{"compound": "Rb₂TiCl₆", "space_group": "P3̄m1, trigonal", "method": "r2SCAN", "lowest q = 0 optical phonon frequency ν_opt (minus sign if imaginary) [1/cm]": 50.39, "mean clamped-ion dielectric constant": 3.213, "directionally averaged long-wavelength refractive index": 1.792, "Δn (ne − no)": -0.014}
{"compound": "TiCuAl", "space_group": "Imma, orthorhombic", "method": "PBEsol", "lowest q = 0 optical phonon frequency ν_opt (minus sign if imaginary) [1/cm]": 108.9}
{"compound": "PdIn₂", "space_group": "R3̄m, rhombohedral", "system": "on the lattice of AgIn2", "method": "PET-MAD-S 1.6 (machine-learned potential)", "remark": "doubtful: it relaxed to a cell whose proportions differ from the given one's by over 8%", "lowest q = 0 optical phonon frequency ν_opt (minus sign if imaginary) [1/cm]": 55.99}
{"compound": "MgYCu₂", "space_group": "Fm3̄m, cubic", "method": "HISS", "lowest q = 0 optical phonon frequency ν_opt (minus sign if imaginary) [1/cm]": 75.36}
{"compound": "delafossite PdCoO2", "space_group": "R-3m", "system": "+0.75% uniaxial strain along [1-100]", "method": "PBEsol", "lowest q = 0 optical phonon frequency ν_opt (minus sign if imaginary) [1/cm]": 161.1}
{"compound": "Sc2N", "space_group": "P63mc", "method": "PET-OMAD-S (machine-learned potential)", "lowest q = 0 optical phonon frequency ν_opt (minus sign if imaginary) [1/cm]": -43.51}
{"compound": "η-AuSn₄", "space_group": "Ccce, orthorhombic", "method": "PET-OMAD-S (machine-learned potential)", "lowest q = 0 optical phonon frequency ν_opt (minus sign if imaginary) [1/cm]": 33.67}
{"compound": "HfSH2", "space_group": "Pmn21", "method": "r2SCAN", "lowest q = 0 optical phonon frequency ν_opt (minus sign if imaginary) [1/cm]": 95.99}
{"compound": "ZrGe₃Si₂N₈", "space_group": "R3̄m, rhombohedral", "method": "PBEsol", "lowest q = 0 optical phonon frequency ν_opt (minus sign if imaginary) [1/cm]": 78.20}
{"compound": "Hf₂ZrTi₃N₆", "space_group": "C2/m, monoclinic", "method": "r2SCAN", "lowest q = 0 optical phonon frequency ν_opt (minus sign if imaginary) [1/cm]": 78.32}
{"compound": "C15 TaV₂", "system": "+1.6% biaxial strain in the (111) plane, other dimensions held", "method": "PBEsol", "lowest q = 0 optical phonon frequency ν_opt (minus sign if imaginary) [1/cm]": 146.2}
{"compound": "β-InSe", "space_group": "P6₃/mmc, hexagonal", "method": "r2SCAN+D3(BJ)", "lowest q = 0 optical phonon frequency ν_opt (minus sign if imaginary) [1/cm]": 16.84}
{"compound": "WSTe", "space_group": "R3m, rhombohedral", "system": "at 0.5 GPa", "method": "rev-vdW-DF2", "lowest q = 0 optical phonon frequency ν_opt (minus sign if imaginary) [1/cm]": 151.2, "average lattice thermal conductivity at 300 K [W m-1 K-1]": 28.42, "lattice contribution to the thermal conductivity normal to the c axis at 300 K [W m-1 K-1]": 40.66, "c-axis lattice thermal conductivity at 300 K [W m-1 K-1]": 3.954, "mean phonon thermal conductivity κph at 300 K, excluding phonon-isotope scattering [W m-1 K-1]": 30.14}
{"compound": "CO₂", "space_group": "I4̄m2, tetragonal", "method": "r2SCAN+D3(BJ)", "lowest q = 0 optical phonon frequency ν_opt (minus sign if imaginary) [1/cm]": 193.1, "mean clamped-ion dielectric constant": 2.965, "directionally averaged long-wavelength refractive index": 1.722, "Δn (ne − no)": -0.003, "lab value": "CO2 (solid, Pa-3): refractive index = 1.41 (at 589 nm)"}
{"compound": "LaPtNi", "space_group": "Imma, orthorhombic", "method": "PET-OMat-S (machine-learned potential)", "lowest q = 0 optical phonon frequency ν_opt (minus sign if imaginary) [1/cm]": 63.58}
{"compound": "NbPtAl₂", "space_group": "P4/mmm, tetragonal", "system": "+1.5% uniaxial strain along [001], other dimensions held", "method": "SevenNet-l3i5 (machine-learned potential)", "lowest q = 0 optical phonon frequency ν_opt (minus sign if imaginary) [1/cm]": 94.33}
{"compound": "Mg₂C", "space_group": "Fm3̄m, cubic", "system": "+3% biaxial strain in the (001) plane", "method": "BLYP", "lowest q = 0 optical phonon frequency ν_opt (minus sign if imaginary) [1/cm]": 319.3}
{"compound": "In₃BN₂P₂", "space_group": "P4̄m2, tetragonal", "method": "PET-OMAD-S (machine-learned potential)", "lowest q = 0 optical phonon frequency ν_opt (minus sign if imaginary) [1/cm]": 74.41}
{"compound": "Sr₂Zn₂In₂Al₃Ga", "space_group": "C2, monoclinic", "method": "r2SCAN", "lowest q = 0 optical phonon frequency ν_opt (minus sign if imaginary) [1/cm]": 69.88}
{"compound": "Ir3In", "space_group": "Pm-3m", "method": "r2SCAN", "lowest q = 0 optical phonon frequency ν_opt (minus sign if imaginary) [1/cm]": 93.35}
{"compound": "BaNiSn₃", "space_group": "I4mm, tetragonal", "system": "-2% biaxial strain in the (001) plane", "method": "r2SCAN", "lowest q = 0 optical phonon frequency ν_opt (minus sign if imaginary) [1/cm]": 77.84}
{"compound": "TaNbCr₄", "space_group": "F4̄3m, cubic", "method": "MACE-MPA-0 (machine-learned potential)", "lowest q = 0 optical phonon frequency ν_opt (minus sign if imaginary) [1/cm]": 123.0}
{"compound": "Ta₂W₅", "space_group": "R3̄m, rhombohedral", "method": "PET-OMAD-S (machine-learned potential)", "lowest q = 0 optical phonon frequency ν_opt (minus sign if imaginary) [1/cm]": 120.4}
{"compound": "PbSe", "space_group": "P2₁/m, monoclinic", "system": "at 1.5 GPa", "method": "r2SCAN", "lowest q = 0 optical phonon frequency ν_opt (minus sign if imaginary) [1/cm]": 29.00}
{"compound": "Mg₃ZnSi₂O₈", "space_group": "Cm, monoclinic", "system": "+3% uniaxial strain along [001]", "method": "MACE-MPA-0 (machine-learned potential)", "lowest q = 0 optical phonon frequency ν_opt (minus sign if imaginary) [1/cm]": 72.28}
{"compound": "YCu₃Ge", "space_group": "P4mm, tetragonal", "method": "PET-MAD-S 1.6 (machine-learned potential)", "lowest q = 0 optical phonon frequency ν_opt (minus sign if imaginary) [1/cm]": 82.46}
{"compound": "MgTa₂O₆", "space_group": "P4₂/mnm, tetragonal", "system": "+3% biaxial strain in the (001) plane, other dimensions held", "method": "r2SCAN", "lowest q = 0 optical phonon frequency ν_opt (minus sign if imaginary) [1/cm]": -41.10, "mean clamped-ion dielectric constant": 4.659, "directionally averaged long-wavelength refractive index": 2.158, "Δn (ne − no)": 0.086, "lab value": "unstrained MgTa2O6 (P42/mnm): refractive index = 2.18 (along c, direct focusing in a polarizing microscope)"}
{"compound": "KTlH₂Cl₄", "space_group": "I422, tetragonal", "method": "PBEsol", "lowest q = 0 optical phonon frequency ν_opt (minus sign if imaginary) [1/cm]": 39.87, "mean clamped-ion dielectric constant": 3.265, "directionally averaged long-wavelength refractive index": 1.807, "Δn (ne − no)": -0.112}
{"compound": "Ni2Cu3", "space_group": "R-3m", "method": "MACE-MPA-0 (machine-learned potential)", "lowest q = 0 optical phonon frequency ν_opt (minus sign if imaginary) [1/cm]": 71.20}
{"compound": "LiAgGa2Te4", "space_group": "I-4", "system": "+3.6% uniaxial strain along [110]", "method": "HSE06", "lowest q = 0 optical phonon frequency ν_opt (minus sign if imaginary) [1/cm]": 39.06}
{"compound": "Hf₂ZrSeTe₅", "space_group": "P3m1, trigonal", "system": "at 4 GPa", "method": "r2SCAN+D3(BJ)", "lowest q = 0 optical phonon frequency ν_opt (minus sign if imaginary) [1/cm]": 27.37}
{"compound": "LuScAs₂O₈", "space_group": "I4̄m2, tetragonal", "method": "r2SCAN", "lowest q = 0 optical phonon frequency ν_opt (minus sign if imaginary) [1/cm]": 91.71}